Calculated properties

With r²SCAN, we obtain for ZnIn2Se4 (space group I-4) (+2.25% biaxial strain in the (001) plane) (remark: without LO-TO splitting) a highest-frequency Γ mode without LO–TO splitting of 209 cm-1.

Calculations on rutile (titania) with r²SCAN yield an average volume per atom of 10 A^3/atom. When it is measured, the volume is 10.41 Å³/atom (diffraction).

Calculations on Si2VMo2N5 (space group No. 160) (+1.5% uniaxial strain along [0001]) with r²SCAN yield a DOS within ~0.2 eV of E_F of 0.381 states/eV per atom.

Calculations on Sc2AlN3 (space group No. 164) with LDA yield an average volume per atom of 10 A^3/atom.

Calculations on In3Al4P3As4 (space group No. 160) with GGA-PBEsol yield a hole effective mass (harmonic mean over directions) of 0.203 mₑ.

Calculations on Ag2AlGaS4 (space group No. 82) with LDA yield an E_form of -0.7 eV/atom.

Calculations on SnSi2Ge3 (space group I-4m2) (+3.6% shear strain between [100] and [001]) with HSE yield a calculated bandgap energy of 0.5 eV.

Calculations on HfO2 (hafnium dioxide) (space group No. 136) (on the lattice of TiO2) with HSE yield a calculated bandgap energy of 6.0 eV. Measurements on HfO2 (phase not stated) find a band gap of 5.6 eV (approximate, gate dielectric).

Calculations on SrFe2Ge2O7 (space group Cmcm) with PBE+U yield an E_form of -2.2 eV/atom.

With GGA-PBE, we obtain for WRuCo6 (space group No. 187) a DOS within ~0.2 eV of E_F of 1.059 states/eV per atom, a degree of spin polarisation around E_F of 15.74 % and a maximum local spin moment of 0.839 μ_B.

With GGA-PBEsol, we obtain for Ba2SnPbO6 (space group No. 123) (P4/mmm order with 33% unlike pairs) (remark: doubtful: it includes the strain energy of another functional's geometry) a ΔE relative to the Fm-3m configuration of 6.383 meV/atom.

With GFN1-xTB (tight binding), we obtain for hexagonal-diamond germanium an average volume per atom of 24 A^3/atom. Measurements on Ge (Fd-3m) find a volume of 22.63 Å³/atom (diffraction).

Calculations on Nb3Sn (niobium stannide) (space group No. 221) (-1% biaxial strain in the (111) plane) with GGA-PBE yield an average volume per atom of 19 A^3/atom. Experiment gives unstrained Nb3Sn (Pm-3n) a volume of 18.64 Å³/atom (diffraction).

With PET-OMAD-S (machine-learned potential), we obtain for Ag11CuSn4 (space group No. 42) an E_form of 0.0 eV/atom.

With MACE-MPA-0 (machine-learned potential), we obtain for La2ScTiO6 (space group No. 123) (remark: without LO-TO splitting) a highest-frequency Γ mode without LO–TO splitting of 690 cm-1.

With GGA-PBEsol, we obtain for AgLiO (space group No. 123) (at 2.5 GPa) (remark: without LO-TO splitting) a highest-frequency Γ mode without LO–TO splitting of 596 cm-1.

Calculations on Mg2CdWTe6 (space group No. 87) with GGA-PBE (remark: doubtful: it includes the strain energy of another functional's geometry) yield a relative energy E_rel (reference: Imm2 structure) of 164.1 meV/atom.

With PET-MAD-S 1.6 (machine-learned potential), we obtain for TaNb4N5 (space group No. 8) an E_form of -1.4 eV/atom.

With r²SCAN, we obtain for Sn3Ge3As8 (space group R-3m) an average volume per atom of 25 A^3/atom.

Calculations on cubic perovskite BZO (at 6 GPa) with GGA-PBE yield a length of lattice vector a of 4.179 Å, a density of 6.291 g/cc and an average distance from each atom to its closest neighbor of 2.263 Å. As measured, BaZrO3 (cubic perovskite, Pm-3m) at ambient pressure has a = 4.193 Å and a density of 6.23 g/cm³ (theoretical density).

With GGA-PBE, we obtain for RuNiCu2 (space group Cm) (-2% biaxial strain in the (100) plane) a DOS within ~0.2 eV of E_F of 1.211 states/eV per atom, a mean carrier speed at the Fermi energy of 2.107 10⁵ m/s, a degree of spin polarisation around E_F of -16.68 %, a maximum local spin moment of 0.189 μ_B, an energy difference ΔE with respect to the unstrained lattice of 12.16 meV/atom and a mean biaxial stress (tension positive) of -8.132 GPa.

With optB88-vdW, we obtain for IrSi2 (space group No. 225) (+2.4% uniaxial strain along [001]) a DOS within ~0.2 eV of E_F of 0.375 states/eV per atom, a mean carrier speed at the Fermi energy of 7.371 10⁵ m/s, an energy difference ΔE with respect to the unstrained lattice of 0.880 meV/atom and a uniaxial stress (tension positive) of 0.843 GPa.

Calculations on Pb2Ge2C (space group No. 8) with PET-OMAD-S (machine-learned potential) yield an E_form of 0.6 eV/atom.

Calculations on Sn3SSe2 (space group No. 164) (at 3 GPa) with GGA-PBEsol (remark: without LO-TO splitting) yield a highest-frequency Γ mode without LO–TO splitting of 212 cm-1.

Calculations on wurtzite aluminium antimonide (+0.75% biaxial strain in the (0001) plane) with LDA yield a hole effective mass (harmonic mean over directions) of 0.214 mₑ, an energy difference ΔE with respect to the unstrained lattice of 1.180 meV/atom and a mean biaxial stress (tension positive) of 0.909 GPa. As measured, unstrained AlSb (F-43m) has a hole mass of 0.4 m_e.

Calculations on Cu2O (dicopper oxide) (space group No. 224) (+1.6% biaxial strain in the (001) plane) with GGA-PBE yield a calculated bandgap energy of 0.5 eV. In the lab, unstrained Cu2O (cuprite, Pn-3m) shows a band gap of 2.0 eV.

With GGA-PBEsol, we obtain for InGa2AlO6 (space group No. 8) an average volume per atom of 11 A^3/atom.

Calculations on CsRbAgInF6 (space group F-43m) with PET-MAD-S 1.6 (machine-learned potential) yield an E_form of -2.6 eV/atom.

With GGA-PBE, we obtain for CaCdF4 (space group No. 123) (on the lattice of CaMgF4) a wavenumber of the lowest-lying optical phonon at the Brillouin zone centre (negative if imaginary) of 152.7 cm-1, a direction-averaged optical dielectric constant of 2.544, a directionally averaged long-wavelength refractive index of 1.595 and a double refraction (n_e − n_o) of 0.006.

With GGA-PBEsol, we obtain for HfZr4O10 (space group No. 139) an E_form of -3.5 eV/atom.

With GGA-PBEsol, we obtain for α-ditantalum carbide (-2% biaxial strain in the (0001) plane) an average volume per atom of 13 A^3/atom. As measured, unstrained Ta2C (P-3m1) has a volume of 13.77 Å³/atom (293 K, diffraction).

With r²SCAN, we obtain for tetragonal SrSnO3 (space group I4/mcm) (at 2.5 GPa) a H − H(Pm-3m) of -30.12 meV/atom.